Computed values

We ran SevenNet-l3i5 (machine-learned potential) on Co2Fe4Pt in I4mm, tetragonal and found that its bulk modulus B is 269 GPa. When CdLi2MgN2 in R3m, rhombohedral is calculated with GGA-PBEsol, the bulk modulus B is 99 GPa. We ran r²SCAN on La2Pt4Si3Ta in P-4m2, tetragonal (cell parameters taken from Ca2TaPt4Si3) and found that its bulk modulus B is 194 GPa. We ran SevenNet-l3i5 (machine-learned potential) on manganese silicide in Pm-3m, cubic and found that its bulk modulus B is 163 GPa. Measurements on MnSi (P213) find a bulk modulus of 164 GPa. When RbAuC2 in P4/mmm is calculated with HSE, the bulk modulus B is 34 GPa. We ran PET-OMat-S (machine-learned potential) on Ti4MoAl3 in P4/mmm and found that its bulk modulus B is 119 GPa. When In2Mg3Pt2 in R-3m, rhombohedral is calculated with HSE, the bulk modulus B is 94 GPa. When Bi3AlO in Pm-3m is calculated with GGA-PBEsol, the bulk modulus B is 72 GPa.